crystal  space group  case  functional  remark  result  experimental value
AuNiSb  F-43m  -  HSE06 hybrid DFT  -  lowest optical phonon at the zone centre (negative if imaginary) 114.5 cm⁻¹  -
selenious anhydride  P2₁2₁2₁, #19  -  DD-RSH-CAM  -  computed smallest direct gap 5.882 eV  -
VPt  Pm3̄m, #221  -  RPA@PBEsol  doubtful: it includes the strain energy of another functional's geometry  energy of formation -0.30 eV/atom  -
CdZn₃Se₂Te₂  P3m1, #156  -  DFT (PBEsol)  -  energy of formation -0.46 eV/atom  -
In₂Ga₃N₂As₃  Imm2, #44  -  optPBE-vdW  -  volume 20.6 Å³/atom  -
Si₆CSn₂Ge₃  C2, #5  +1.6% biaxial strain in the (001) plane  SevenNet-0 (machine-learned potential)  without LO-TO splitting  top optical phonon 560 cm-1  -
LaPdBi₂  P4/nmm, #129  -  rev-vdW-DF2  -  density of states within about 0.2 eV of the Fermi level 0.660 states/eV per atom  -
B2 nickel monoaluminide  Pm3̄m, #221  -  HSE06 hybrid DFT  -  density of states within about 0.4 eV of the Fermi level 0.300 states/eV per atom  -
TiNb₂Ga  P4/mmm, #123  -  r2SCAN meta-GGA  -  volume 16.8 Å³/atom  -
Co₄P₄SeS₃  R3, #146  -  DFT (PBEsol)  -  static permittivity 27.5  -
monobromosilane  Cmc2₁, #36  at 4 GPa  DFT-LDA  -  computed smallest direct gap 3.991 eV  -
Cu2ZnSnS4  Pmn21  -  r2SCAN meta-GGA  -  volume 19.8 Å³/atom  Cu2ZnSnS4 (I-4): volume 20.02 Å³/atom (293 K, diffraction)
Cr₂ZnB  P6₃/mmc, #194  -  HSE06 hybrid DFT  -  elastic constant C33 250.2 GPa; elastic constant C44 125.5 GPa; Poisson's ratio (Hill average) 0.243; longitudinal speed of sound in a polycrystal 6.907 km/s; transverse speed of sound in a polycrystal 4.025 km/s; elastic Debye temperature 594.4 K  -
TiVC  P2₁/m, #11  -  DFT (PBEsol)  -  volume 11.6 Å³/atom  -
LaPdPb₂Si  I4mm, #107  -  r2SCAN+rVV10+SOC  -  density of states within about 0.2 eV of the Fermi level 0.278 states/eV per atom  -
Sc₂AgGa₃  P3m1, #156  on the lattice of Sc2CuGa3  DFT (PBEsol)  without LO-TO splitting  top optical phonon 269 cm-1  -